Computed values

Crystal; Symmetry; Functional; Result; experiment
PdSe2; R-3m; r2SCAN+rVV10; volume 21.0 Å³ per atom; PdSe2 (Pbca): volume 21.20 Å³/atom (diffraction)
C16H18N2O; P-1; r2SCAN+rVV10; mh* along a 17 m_0; -
YAg2BiSe4; P2/m; r2SCAN meta-GGA; formation energy from the elements -0.85 eV atom⁻¹; -
Ni4Pt7; P-1; r2SCAN meta-GGA; "C44 92.9 GPa; C55 77.5 GPa; C66 93.3 GPa; C14 9.0 GPa; C15 -21.9 GPa; C16 6.3 GPa"; -